{"formula": "Be2SnGeP4", "sg": "I-4", "case": "(100) slab, 10.5 Å film", "xc": "DFT (PBEsol)", "remark": "doubtful: the cells may differ in a second way, such as a distortion that only some of them made, so their differences needn't come from the stated change", "ionization energy [eV]": 5.04}
{"formula": "Mg6InGa5", "sg": "C2/m", "case": "(010) surface, 12.9 Å film", "xc": "HSE06 hybrid DFT", "calculated band gap [eV]": 0.00}
{"formula": "In3LaY2Ga3", "sg": "Amm2", "xc": "r2SCAN meta-GGA", "formation energy [eV per atom]": -0.62}
{"formula": "CeCuOTe", "sg": "P4/nmm", "case": "(100) slab, 4.0 Å film", "xc": "DFT (PBEsol)", "remark": "doubtful", "density of states within about 0.2 eV of the Fermi level [states/eV per atom]": 2.030}
{"formula": "Hf2Mn3Ga", "sg": "P63/mmc", "xc": "r2SCAN meta-GGA", "density of states within about 0.4 eV of the Fermi level [states/eV per atom]": 0.843}
{"formula": "Mg3Y3Pt2Cu", "sg": "P31m", "case": "neutral Pt vacancy, 27-atom cell, from the pure elements", "xc": "MACE-MPA-0 (machine-learned potential)", "formation energy [eV]": 3.06}
{"formula": "Ti3VWC5", "sg": "R3m", "case": "neutral Ti vacancy (site 3 of 3), 40-atom cell", "xc": "HSE06 hybrid DFT", "remark": "doubtful: the average over energy may be far from the value at the Fermi level itself, and can even change the other way", "density of states within about 0.4 eV of the Fermi level [states/eV per atom]": 0.200}
{"formula": "Pt2CuAl2", "sg": "P4/mbm", "case": "neutral missing Cu atom (V_Cu), 30-atom cell", "xc": "r2SCAN+rVV10", "density of states within about 0.4 eV of the Fermi level [states/eV per atom]": 0.225}
{"formula": "Cr2GaC MAX phase", "case": "As-on-Ga substitution (As_Ga), 1 in 8", "xc": "HSE06 hybrid DFT", "remark": "doubtful: it includes the strain energy of another functional's geometry", "substitution energy [eV]": -5.00}
{"formula": "chalcopyrite ZnGeP2", "xc": "HISS", "calculated band gap [eV]": 2.22, "observed": "band gap 2.0 eV (single crystal, absorption edge and electroreflectance)"}
{"formula": "GaAl3N4", "sg": "Cc", "case": "Zn substituting for Ga, 1 in 4", "xc": "DD-RSH-CAM", "calculated widest gap near the Fermi level [eV]": 3.068, "calculated gap between filled and empty levels [eV]": 0.000, "net spin moment of the cell [μB]": 1, "largest spin moment on one atom [μB]": 0.352, "observed": "Al0.75Ga0.25N (alloy, wurtzite, P63mc): band gap 5.25 eV (film, 300 K, deep-UV photoluminescence)"}
{"formula": "HfSn2S2Se4", "sg": "C2/m", "case": "two-dimensional structure, 2 layers", "xc": "HISS+SOC", "ionization energy [eV]": 6.67}
{"formula": "Hf3ZrMn2GaSb2", "sg": "Amm2", "xc": "DFT (PBEsol)", "remark": "not the ground state", "mean distance from Mn to its 11 nearest neighbours [Å]": 3.063}
{"formula": "SrCl4", "sg": "P-1", "case": "I substituting for Cl (site 3 of 4), 1 in 24", "xc": "HSE06 hybrid DFT", "calculated widest gap near the Fermi level [eV]": 3.523, "calculated gap between filled and empty levels [eV]": 3.523}
{"formula": "Ca2Rh3Ni", "sg": "R-3m", "case": "Mn-on-Ni substitution (Mn_Ni), 1 in 4", "xc": "BEEF-vdW", "remark": "doubtful: it includes the strain energy of another functional's geometry", "substitution energy [eV]": 0.04}
{"formula": "SrCaZr2O6", "sg": "Pmn2_1", "xc": "r2SCAN meta-GGA", "median energy of the optical transitions [eV]": 8.862, "energy of mixing from SrZrO3 and CaZrO3 in the Pnma structure [meV/atom]": 8.290}
{"formula": "TaNb3O10", "sg": "P1", "case": "F substituting for O (site 2 of 10), 1 in 20", "xc": "MS-PBEl", "remark": "doubtful: it includes the strain energy of another functional's geometry", "substitution energy [eV]": -0.42}
{"formula": "Bi4Y3InO12", "sg": "P1", "xc": "MACE-MPA-0 (machine-learned potential)", "bulk modulus [GPa]": 80}
{"formula": "Zr2AgIn", "sg": "I4/mmm", "case": "Pb-on-In substitution (Pb_In), 1 in 8", "xc": "mBEEF", "density of states within about 0.4 eV of the Fermi level [states/eV per atom]": 0.912}
{"formula": "D019 Ti3Sn", "sg": "P6_3/mmc", "case": "Ga-on-Sn substitution (Ga_Sn), 1 in 6", "xc": "vdW-DF", "remark": "doubtful: it includes the strain energy of another functional's geometry", "substitution energy [eV]": -0.15}
{"formula": "In4GaPSb4", "sg": "Cm", "xc": "r2SCAN meta-GGA", "lattice constant a [Å]": 14.88, "lattice constant b [Å]": 4.483, "lattice constant c [Å]": 10.98}
{"formula": "Pd5SnGe", "sg": "P4/mmm", "case": "neutral missing Pd atom (V_Pd) (11-fold site), 28-atom cell, from the pure elements", "xc": "BEEF-vdW", "remark": "doubtful: it includes the strain energy of another functional's geometry", "formation energy [eV]": 1.09}
{"formula": "Cs2SCl4Br2", "sg": "I4/mmm", "case": "Se-on-Br substitution (Se_Br), 1 in 8", "xc": "r2SCAN+rVV10", "net spin moment of the cell [μB]": 1, "largest spin moment on one atom [μB]": 0.453}
{"formula": "MgTa4Rh5", "sg": "P4/mmm", "case": "neutral missing Ta atom (V_Ta) (site 2 of 2), 40-atom cell", "xc": "r2SCAN meta-GGA", "mean outward shift of the defect site's first shell of neighbours [Å]": -0.111, "largest shift of a host atom [Å]": 0.278}